Computed values

r²SCAN+rVV10 predicts that La2TeS2 (P-3m1) has a band gap pressure coefficient of -1.7 meV/GPa, a computed hydrostatic deformation potential of the gap (dE_g/dlnV) of 0.10 eV, a computed a$_V$ (lowest direct gap) of 0.24 eV and a bulk modulus of 58.7 GPa.
r²SCAN gives ordered PbZr$_{0.2}$Ti$_{0.8}$O$_3$ (Cmm2) a band gap pressure coefficient of -25.5 meV/GPa, a computed hydrostatic deformation potential of the gap (dE_g/dlnV) of 1.46 eV and a bulk modulus of 57.2 GPa.
r²SCAN+U gives Ce(SO$_4$)(OH) (P2$_1$/c) a band gap pressure coefficient of -7.6 meV/GPa, a computed hydrostatic deformation potential of the gap (dE_g/dlnV) of 0.63 eV, a computed a$_V$ (lowest direct gap) of 0.54 eV, a volume dependence of the magnetic moment, ∂ln m/∂ln V of 0.01 and a bulk modulus of 82.4 GPa.
r²SCAN predicts that ScGaO$_3$ (P6$_3$cm) has a band gap pressure coefficient of 31.2 meV/GPa, a computed hydrostatic deformation potential of the gap (dE_g/dlnV) of -6.16 eV, a computed a$_V$ (lowest direct gap) of -7.60 eV and a bulk modulus of 198 GPa.
r²SCAN+U predicts that K$_2$CrOF$_5$ (Cmcm) has a band gap pressure coefficient of 12.0 meV/GPa, a computed hydrostatic deformation potential of the gap (dE_g/dlnV) of -0.27 eV, a computed a$_V$ (lowest direct gap) of -0.27 eV, a volume dependence of the magnetic moment, ∂ln m/∂ln V of 0.05 and a bulk modulus of 22.7 GPa.
r²SCAN+rVV10 gives CaThBr$_6$ (Pmma) a band gap pressure coefficient of 92.6 meV/GPa, a computed hydrostatic deformation potential of the gap (dE_g/dlnV) of -2.05 eV, a computed a$_V$ (lowest direct gap) of -2.05 eV and a bulk modulus of 22.1 GPa.
r²SCAN+rVV10 predicts that C$_7$H$_{11}$Cl$_4$N$_2$Sb (C2/c) has a band gap pressure coefficient of -110 meV/GPa, a computed hydrostatic deformation potential of the gap (dE_g/dlnV) of 1.55 eV, a computed a$_V$ (lowest direct gap) of 1.52 eV and a bulk modulus of 14.0 GPa.
r²SCAN+U gives RbFeF$_4$ (P4/mbm) a band gap pressure coefficient of -16.0 meV/GPa, a computed hydrostatic deformation potential of the gap (dE_g/dlnV) of 0.69 eV, a computed a$_V$ (lowest direct gap) of 0.69 eV, a volume dependence of the magnetic moment, ∂ln m/∂ln V of 0.02 and a bulk modulus of 43.1 GPa.
r²SCAN+rVV10 gives SrIn(BF$_4$)F$_2$ (P1) a band gap pressure coefficient of 152 meV/GPa, a computed hydrostatic deformation potential of the gap (dE_g/dlnV) of -2.35 eV, a computed a$_V$ (lowest direct gap) of -2.66 eV and a bulk modulus of 15.4 GPa.
r²SCAN+U+rVV10 predicts that SrIn$_2$TiF$_8$ (P2/m) has a band gap pressure coefficient of -127 meV/GPa, a computed hydrostatic deformation potential of the gap (dE_g/dlnV) of 3.56 eV, a computed a$_V$ (lowest direct gap) of 2.58 eV and a bulk modulus of 28.1 GPa.
r²SCAN predicts that Ru2TiGe (Fm-3m) has a band gap pressure coefficient of -7.6 meV/GPa, a computed hydrostatic deformation potential of the gap (dE_g/dlnV) of 1.90 eV, a computed a$_V$ (lowest direct gap) of -0.96 eV and a bulk modulus of 248 GPa.
r²SCAN+rVV10 predicts that C13H15CuN3O5 (Pc) has a band gap pressure coefficient of 1.4 meV/GPa, a computed hydrostatic deformation potential of the gap (dE_g/dlnV) of -0.02 eV, a computed a$_V$ (lowest direct gap) of -0.06 eV and a bulk modulus of 13.5 GPa.
r²SCAN predicts that bixbyite Al2O3 (Ia-3) has a band gap pressure coefficient of 40.6 meV/GPa, a computed hydrostatic deformation potential of the gap (dE_g/dlnV) of -9.54 eV, a computed a$_V$ (lowest direct gap) of -9.19 eV and a bulk modulus of 235 GPa. Experimentally, Al2O3 (R-3c) has a bulk modulus of 255 GPa.
r²SCAN+U predicts that Li$_2$MnSiO$_4$ (Pc) has a band gap pressure coefficient of 23.6 meV/GPa, a computed hydrostatic deformation potential of the gap (dE_g/dlnV) of -2.08 eV, a computed a$_V$ (lowest direct gap) of -2.06 eV, a volume dependence of the magnetic moment, ∂ln m/∂ln V of 0.03 and a bulk modulus of 88.0 GPa.
r²SCAN+rVV10 gives Na$_3$Br$_2$Cl (Immm) a band gap pressure coefficient of 139 meV/GPa, a computed hydrostatic deformation potential of the gap (dE_g/dlnV) of -3.57 eV, a computed a$_V$ (lowest direct gap) of -3.57 eV and a bulk modulus of 25.7 GPa.
r²SCAN predicts that SrAu(SeO$_3$)$_2$ (C2/c) has a band gap pressure coefficient of 2.1 meV/GPa, a computed hydrostatic deformation potential of the gap (dE_g/dlnV) of -0.08 eV, a computed a$_V$ (lowest direct gap) of -0.22 eV, a volume dependence of the magnetic moment, ∂ln m/∂ln V of -0.03 and a bulk modulus of 40.8 GPa.
r²SCAN+rVV10 predicts that AuPClF3 (Pnma) has a band gap pressure coefficient of -195 meV/GPa, a computed hydrostatic deformation potential of the gap (dE_g/dlnV) of 2.98 eV, a computed a$_V$ (lowest direct gap) of 2.61 eV and a bulk modulus of 15.3 GPa.
r²SCAN+U gives CaV$_2$O(PO$_4$)$_2$ (Pnma) a band gap pressure coefficient of 6.9 meV/GPa, a computed hydrostatic deformation potential of the gap (dE_g/dlnV) of -0.62 eV, a computed a$_V$ (lowest direct gap) of -0.62 eV, a volume dependence of the magnetic moment, ∂ln m/∂ln V of 0.08 and a bulk modulus of 90.3 GPa.
r²SCAN+rVV10 gives RbAg$_2$AuS$_2$ (C2/m) a band gap pressure coefficient of -93.4 meV/GPa, a computed hydrostatic deformation potential of the gap (dE_g/dlnV) of 1.46 eV, a computed a$_V$ (lowest direct gap) of -0.98 eV and a bulk modulus of 15.7 GPa.
r²SCAN+U gives BaMn$_2$O$_4$ (P2$_1$/m) a band gap pressure coefficient of -31.5 meV/GPa, a computed hydrostatic deformation potential of the gap (dE_g/dlnV) of 2.88 eV, a computed a$_V$ (lowest direct gap) of 2.70 eV, a volume dependence of the magnetic moment, ∂ln m/∂ln V of 0.18 and a bulk modulus of 91.3 GPa.
r²SCAN+rVV10 predicts that MnSn$_5$Se$_6$ (C2/m) has a band gap pressure coefficient of -61.4 meV/GPa, a computed hydrostatic deformation potential of the gap (dE_g/dlnV) of 3.18 eV, a computed a$_V$ (lowest direct gap) of 3.34 eV, a volume dependence of the magnetic moment, ∂ln m/∂ln V of 0.11 and a bulk modulus of 51.8 GPa.
r²SCAN gives double perovskite LiSm$_2$IrO$_6$ (remark: 4f levels left out; 4f moments left out) a band gap pressure coefficient of -3.5 meV/GPa, a computed hydrostatic deformation potential of the gap (dE_g/dlnV) of 0.45 eV, a computed a$_V$ (lowest direct gap) of 0.45 eV, a volume dependence of the magnetic moment, ∂ln m/∂ln V of 0.23 and a bulk modulus of 131 GPa.
r²SCAN+rVV10 predicts that Cu$_2$CdGeTe$_4$ (I$\bar{4}$2m) has a band gap pressure coefficient of 26.0 meV/GPa, a computed hydrostatic deformation potential of the gap (dE_g/dlnV) of -1.41 eV, a computed a$_V$ (lowest direct gap) of -3.21 eV and a bulk modulus of 54.4 GPa.
r²SCAN gives Sr$_5$Ru$_4$O$_{15}$ (P$\bar{3}$c1) a band gap pressure coefficient of -23.6 meV/GPa, a computed hydrostatic deformation potential of the gap (dE_g/dlnV) of 3.08 eV, a computed a$_V$ (lowest direct gap) of 3.08 eV, a volume dependence of the magnetic moment, ∂ln m/∂ln V of 0.49 and a bulk modulus of 130 GPa.